DFT results

At the SCAN level, HfZr in #221 shows a density of states within about 0.2 eV of the Fermi energy of 1.693 states/eV per atom, an average Fermi velocity of 3.993 10⁵ m/s and an energy relative to the CuPt-type phase of 74.30 meV per atom. According to DFT (r2SCAN), disodium oxide in #224 (at a pressure of 2 GPa) has a computed VBM–CBM gap of 1.08 eV. According to GFN1-xTB (tight binding), GaAl3As4 in #6 has a volume per atom of 22.2 A^3/atom. At the DFT (PBEsol) level, Ge3Si3N8 in #174 (-1% (0001) biaxial strain) shows an a-axis lattice constant of 7.755 Å, a cell length c of 3.007 Å, a crystallographic density D_x of 4.391 g/cm³, a mean NN distance of 1.757 Å, a minimum distance from Ge to its nearest neighbors of 1.817 Å and a maximum first-shell Ge–neighbour separation r_max of 1.844 Å. According to MACE-MPA-0+D3(BJ) (machine-learned potential), CaZn3O4 in #38 (ε_biax = +2% in the (010) plane, all other strains zero) has a strain energy E_s of 8.915 meV per atom and a mean in-plane normal stress in the tension-positive convention of 4.921 GPa. At the PET-OMat-S (machine-learned potential) level, ZnSiH6 in #74 shows a compression modulus of 25 GPa. At the MACE-MPA-0 (machine-learned potential) level, Ti3VO8 in Cmmm (+2.4% biaxial strain in the (001) plane, other dimensions held) shows a strain energy E_s of 13.83 meV per atom and a mean in-plane normal stress in the tension-positive convention of 8.145 GPa. At the PBE+D3 level, InGa5Se4S2 in Cm (+1.2% biaxial strain in the (100) plane) shows a m_h* (harmonic average over directions) of 0.245 m₀. According to DFT (r2SCAN), CuAu-ordered Ga2PAs in P-4m2 has a computed VBM–CBM gap of 1.54 eV. When Ga2PAs (alloy, F-43m) is measured, the band gap is 2.0 eV (300 K). According to PBEsol+D3(BJ), In8Te2Se3S3 in #8 has a m_h* (harmonic average over directions) of 0.159 m₀. At the HSEsol level, tungsten(IV) selenide in #160 (in the unit cell of WS2) shows a computed VBM–CBM gap of 1.12 eV. In the lab, unstrained WSe2 (2H) shows a band gap of 1.2 eV (indirect, bulk). At the PET-OMat-S (machine-learned potential) level, Co3Ir2Si10 in #166 (ε_biax = -2.4% in the (010) plane, all other strains zero) shows a strain energy E_s of 18.42 meV per atom and a mean in-plane normal stress in the tension-positive convention of -9.767 GPa. At the PBEsol+D3(BJ) level, MgSiCSe in R3m (remark: doubtful: the gap is so narrow that the bands may be inverted) shows a m_h* (harmonic average over directions) of 0.463 m₀. According to SevenNet-0 (machine-learned potential), tetragonal barium titanium oxide (-1.5% (100) biaxial strain) (remark: without LO-TO splitting) has a highest-frequency Γ mode without LO–TO splitting of 577 cm^-1. In the lab, unstrained BaTiO3 (P4mm) shows a highest zone-centre phonon of 515 cm⁻¹ (single crystal, Raman). At the DFT (r2SCAN) level, tetragonal lanthanum carbide shows a softest optical mode frequency at q = 0 (negative if unstable) of 281.9 cm^-1. According to PET-OMat-S (machine-learned potential), TaMo5N6 in #8 has a softest optical mode frequency at q = 0 (negative if unstable) of 99.36 cm^-1. At the DFT (PBE) level, Fe3Cd9Si in #194 shows a maximum spin magnetic moment on a single atom of 2.240 Bohr magnetons. At the PET-OMat-S (machine-learned potential) level, Ta4Co6RuCu in #8 shows a volume per atom of 13.2 A^3/atom. At the hybrid DFT (HSE06) level, a sheet of SnSSe (-1.6% biaxial strain in its plane) shows a computed VBM–CBM gap of 1.61 eV. According to vdW-DF-C09, SrRuO3 in Cmcm has a formation enthalpy of -2.12 eV/atom. At the MACE-MPA-0 (machine-learned potential) level, MoW3 in #225 (in the unit cell of Nb3Mo) (remark: without LO-TO splitting) shows a highest-frequency Γ mode without LO–TO splitting of 173 cm^-1. According to PBE+D3(BJ), Hf2ZrS5Te in #156 (+0.8% (0001) biaxial strain) has a (0001) out-of-plane strain of -0.362 %. At the PET-OMat-S (machine-learned potential) level, Nb3CN2 in #187 (-1.5% (0001) biaxial strain) shows a volume per atom of 11.1 A^3/atom. At the DFT (r2SCAN) level, nickel digermanide in #64 (-1% (001) biaxial strain) shows an a-axis lattice constant of 10.72 Å, a cell parameter along the b axis of 5.678 Å, a cell length c of 5.764 Å, a crystallographic density D_x of 7.718 g/cm³, a mean NN distance of 2.475 Å and a minimum distance from Ge to its nearest neighbors of 2.467 Å. When NiGe2 (Cmce) is measured, a = 10.83, b = 5.763, c = 5.762 Å (on the paper's own axes). At the DFT (PBEsol) level, InAl3PAs3 in #6 shows a volume per atom of 23.4 A^3/atom. At the PBEsol0 level, Cu2CoSnS4 in Fmm2 (+3% uniaxial strain along [001]) shows a net spin moment of 0.00 Bohr magnetons per atom. At the GW (G0W0 from PBE) level, hafnium germanate in #115 shows a computed VBM–CBM gap of 2.16 eV. According to DFT (LDA), HfSTe in P-6m2 (on the lattice of ReSTe) has a density of states within about 0.2 eV of the Fermi energy of 0.713 states/eV per atom. According to DFT (r2SCAN), NdFeS3 in #221 has a density of states within about 0.2 eV of the Fermi energy of 1.756 states/eV per atom, a DOS spin polarization near E_F of 50.28 % and a maximum spin magnetic moment on a single atom of 3.065 Bohr magnetons. According to PBEsol+U, HfZrTiO6 in #156 has a m_h* (harmonic average over directions) of 0.701 m₀. According to revPBE, Ba3SrNb2O9 in P63/mmc (at 2 GPa) has a m_h* (harmonic average over directions) of 2.495 m₀. At the SevenNet-l3i5 (machine-learned potential) level, Co2PtPd in P4mm shows a volume per atom of 13.6 A^3/atom.